DFT results

Mg₁₀Si₃O₁₄(OH)₄ (space group Pnn2) / HSEsol / calculated band gap 7.19 eV
hexagonal Na₃Sb (space group P6₃/mmc), geometry from r2SCAN plus rVV10 nonlocal correlation / CAM-B3LYP / calculated band gap 3.33 eV [measured: band gap = 1.1 eV (α)]
orthorhombic Sb2Se3 (space group Pnma), on the r2SCAN+rVV10 structure / DD-r2SCANH with spin-orbit coupling / calculated band gap 1.28 eV [measured: band gap = 1.2 eV (orthorhombic)]
Na2Ti2As2O (space group I4/mmm) / HSE06 / calculated band gap 0.38 eV
B₄C (space group Cm), geometry optimized with r2SCAN / r2SCAN with spin-orbit coupling / calculated band gap 3.22 eV [measured: B4C (icosahedral, R-3m): band gap = 2.0 eV]
KInSe₂ (space group C2/c), geometry from r2SCAN plus rVV10 nonlocal correlation / G0W0@r2SCAN, plus r2SCAN's shift by spin-orbit coupling / calculated band gap 3.04 eV [measured: KInSe2 (C2/c): optical gap = 2.71 eV (at an unstated temperature, from a Tauc plot of absorption, on a film)]
tetragonal CsPb2Br5 (space group I4/mcm), on the r2SCAN+rVV10 structure / HISS / calculated band gap 4.19 eV [measured: optical gap = 3.4 eV (tetragonal layered, single crystal, UV-vis absorption)]
olivine-type Mg₂GeSe₄, geometry optimized with r2SCAN / PBEsol with ACBN0's U's / calculated band gap 2.16 eV [measured: band gap = 2.02 eV (orthorhombic, single crystal)]
rock-salt LaSb (space group Fm-3m), geometry from r2SCAN plus rVV10 nonlocal correlation / HISS / calculated band gap 0.00 eV [measured: band gap = 0 eV (NaCl type, a metal, no gap)]
inverse spinel Fe₂TiO₄ (space group Imma) / r2SCANh / calculated band gap 0.54 eV [measured: Fe2TiO4 (Fd-3m): band gap = 2.2 eV]
cubic FeGe / HSE06 / calculated band gap 0.00 eV [measured: band gap = 0 eV (a metal, no gap)]
sanmartinite (ZnWO₄), geometry optimized with r2SCAN / HISS / calculated band gap 5.13 eV
KSbSe₂ (space group P-1) / r2SCANh / calculated band gap 2.24 eV
Tl₂Hg₃Te₄ (space group C2/c) / r2SCAN / calculated band gap 1.02 eV [measured: optical gap = 0.9 eV (at an unstated temperature)]
RbSb (space group P2₁2₁2₁), geometry from r2SCAN plus rVV10 nonlocal correlation / LC-ωPBE / calculated band gap 5.25 eV [measured: band gap = 0.88 eV]
B1 YN, geometry optimized with r2SCAN / G0W0@PBE / calculated band gap 0.96 eV [measured: band gap = 1.5 eV]